## TbGa2 in P6/mmm
HSE06 results
net magnetization: 2.08 Bohr magnetons per atom

## MoPd2 in Cmcm, (001) surface plane, film thickness 11.1 Å
SOGGA results
calculated energy gap: 0.00 eV

## Zr4CoPt in I422, (100) surface plane, film thickness 6.5 Å
SOGGA results
average DOS within approximately ±0.2 eV of the Fermi level: 1.278 states/eV per atom

## columbite titania
GW (G0W0 from r2SCAN) results
calculated energy gap: 4.13 eV
experiment: TiO2 (Pbcn): band gap 3.18 eV (powder, nanostructure, valence-loss EELS and UV-VIS diffuse reflectance)

## K2Ca2AsP in P4mm
r2SCANh results
remark: doubtful: it includes the strain energy of another functional's geometry
excess enthalpy over a mechanical mixture of P4/nmm KCaAs and P4/nmm KCaP: 1.467 meV per atom

## Fe2Nb2O7 in C2/m, (010) surface, 8.1 Å film
HSEsol results
remark: doubtful: this k-mesh is coarse for a metal
electron affinity: 3.40 eV

## CdZn4S2Te3 in R3m
r²SCAN results
atomic volume: 26.1 A^3/atom

## PdSbF6 in Fm-3m, (001) surface plane, film thickness 12.5 Å
PET-MAD-S 1.6 (machine-learned potential) results
γ_surf: 0.12 J/m^2

## RbIF in I4/mmm, (101) surface plane, film thickness 8.1 Å
HSE06 results
electron affinity: 2.36 eV

## Ga6Al2PNAs6 in Amm2
PET-OMat-S (machine-learned potential) results
VRH shear modulus G: 42.60 GPa
VRH Young's modulus: 106.2 GPa
highest Γ-point phonon frequency of the simulation cell: 525.3 cm⁻¹
excess enthalpy over a mechanical mixture of Pmm2 Ga3AlPAs3 and Pmm2 Ga3AlNAs3: -5.177 meV per atom
Hill-averaged Poisson ratio: 0.246
HV (empirical estimate): 6.433 GPa

## Sb6S2Se2Te5 in C2/m, sheet, 1 layer
rVV10 results
cleaving energy: 0.39 J/m^2

## Rh3IrGe4 in Pm, neutral vacancy on the Ge sublattice (V(Ge)) (site 4 of 4), 32-atom host supercell
GGA-PBEsol results
average DOS within approximately ±0.4 eV of the Fermi level: 0.524 states/eV per atom

## Ca2Pd9Bi in P4/mmm, Zn substituting for Pd (site 1 of 4), 1 in 18
GGA-PBEsol results
ΔE_sub: -0.10 eV

## V3WCr in C2/m, (001) surface plane, film thickness 5.8 Å
HSE06 results
work function: 3.79 eV

## Na2TcI6 in R-3, two-dimensional crystal, 3L
vdW-DF3-opt1 results
cleaving energy: 0.25 J/m^2

## Co2PdNi6 in C2/m
HSE06 results
average DOS within approximately ±0.2 eV of the Fermi level: 0.338 states/eV per atom
spin polarisation in the vicinity of the Fermi level: -40.05 %
largest atomic spin magnetic moment: 2.151 μ_B